1. C6H12S2 [P-1]: r2SCAN+D3(BJ) V/N 9.9 Å^3/atom
2. tetragonal InRh6Ir [P4/mmm, #123], +1.5% uniaxial strain along [001]: DFT (PBEsol) V/N 14.3 Å^3/atom
3. TiRu3 [Pm-3m]: r2SCAN meta-GGA V/N 14.0 Å^3/atom
4. monoclinic Si2H4O2SSe [Pc, #7], at 3 GPa: HSE06+D3 V/N 12.5 Å^3/atom
5. orthorhombic Zn2Cd3Se5 [Imm2, #44]: DFT (PBEsol) V/N 25.7 Å^3/atom
6. Sr2MgIn3 [Cm]: r2SCAN meta-GGA V/N 30.1 Å^3/atom
7. triclinic C8H5ClN4 [P-1, #2], +0.5% biaxial strain in the (001) plane: CHGNet 0.3.0+D3(BJ) (machine-learned potential) V/N 11.1 Å^3/atom; vs experiment: unstrained C8H5ClN4 (P-1): volume = 11.48 Å³/atom (187 K, diffraction)
8. trigonal TiK2N2 [P-3m1, #164], -1.2% biaxial strain in the (0001) plane: DFT (PBEsol) V/N 17.6 Å^3/atom